Simulation summary

MnTe (Cmc2<sub>1</sub>, No. 36) by SevenNet-0 (machine-learned potential) (remark: doubtful) => V/N 32.4 Å^3/atom [experiment: MnTe (P63/mmc): volume = 25.08 Å³/atom (diffraction)]